{"formula": "Cd3HgO4", "sg": "Pmn21", "xc": "DFT (r2SCAN)", "volume [Å³/atom]": 16.6}
{"formula": "CoZr4", "sg": "I4/mmm", "xc": "DFT (r2SCAN)", "density [g/cm³]": 6.85, "energy above competing phases [meV/atom]": 35, "cohesive energy [eV/atom]": 5.59, "states at Fermi level [per eV per atom]": 1.05}
{"formula": "monoclinic FeUGe", "case": "neutral missing Fe atom (v_Fe)", "xc": "DFT (r2SCAN)", "change of the net moment by a vacancy [μB]": 1.95}
{"formula": "GaIn7As8", "sg": "F-43m", "xc": "HSE06 with spin-orbit coupling where it matters, averaged at 300 K, over all directions", "mean hole mass in HSE06 [mₑ]": 0.46}
{"formula": "MgZr(BO3)2", "sg": "R-3", "xc": "r²SCAN+rVV10", "formation energy [eV/atom]": -3.09}
{"formula": "Mn5Si3", "sg": "P63/mcm", "expt.": "volume = 12.44 Å³/atom (diffraction)", "xc": "DFT-PBEsol", "volume [Å³/atom]": 11.0}
{"formula": "viitaniemiite (NaCaAlPO5HF2)", "xc": "DFT (r2SCAN)", "bulk modulus [GPa]": 69}
{"formula": "perovskite VCeO3", "sg": "Pnma", "case": "(100) slab", "xc": "DFT (r2SCAN)", "remark": "on (100), next to O and V", "barrier to splitting gaseous H2 in r2SCAN [eV]": 0.456, "transition-state energy for splitting H2 in r2SCAN [eV]": 0.46}
{"formula": "HfTeSe", "sg": "P21/m", "xc": "r²SCAN+D4", "magnetic moment [μB/atom]": 0.00}
{"formula": "Rb2TeSe4", "sg": "C2/m", "xc": "r²SCAN+rVV10", "binding energy of a hydrogen-like donor [meV]": 84.2, "orbital radius of a hydrogen-like donor [Å]": 6.03, "static permittivity that screens a point charge": 13.3}
{"formula": "InBiSe3", "sg": "R3m", "xc": "G0W0@r²SCAN (with r²SCAN's spin-orbit coupling added)", "calculated least direct gap by G0W0 with spin-orbit coupling [eV]": 0.62, "calculated excess of the least direct gap over the band gap by G0W0 with spin-orbit coupling [eV]": 0.07}
{"formula": "cubic BN", "case": "B on the N site (B_N)", "xc": "the study of a defect (r²SCAN, against HSE06's band edges, with one trapped carrier's self-interaction removed)", "defect's formation energy in mid-gap, under the growth that favours it [eV]": 5.13}
{"formula": "ZnMgSi2P4", "sg": "I-4", "xc": "the study of doping limits (r²SCAN+rVV10, against HSE06's band edges)", "n-type doping limit below the conduction-band bottom [eV]": -0.17, "p-type doping limit above the valence-band top [eV]": 0.52, "lower doping limit [eV]": -0.17}
{"formula": "Co3Si", "sg": "P63/mmc", "case": "(10-10) slab, sites: 1", "xc": "RPA, on RPBE's structures", "adsorption energy of N in the RPA [eV]": 0.60, "adsorption energy of O in the RPA [eV]": -0.07, "adsorption energy of N less that of O in the RPA [eV]": 0.67}
{"formula": "ReW12Sc7O48", "sg": "P1", "xc": "DFT (r2SCAN)", "calculated band gap [eV]": 0.35}
{"formula": "Ag2Cs3F6", "sg": "I4/mmm", "case": "(001) slab", "xc": "the study of adsorption in HSE06 (starting from r²SCAN+rVV10's structures)", "adsorption energy of CO by HSE06 [eV]": -0.05}